Within r²SCAN+rVV10, HgPdF₆ [R3̄, No. 148] is found to have a magnetic moment of 0.00 Bohr magnetons per atom.

Within HSE06+D3, KInSe₂ [C2/c, No. 15] is found to have a calculated minimum direct band gap of 2.54 eV, a calculated Eg^SOC of 2.43 eV, a ρ_calc of 4.37 g/cc and an energy relative to competing phases of 31 meV atom⁻¹. As measured, KInSe2 (C2/c) has an optical gap of 2.71 eV (at an unstated temperature, from a Tauc plot of absorption, on a film) and a band gap of 2.71 eV (film, UV/visible spectroscopy).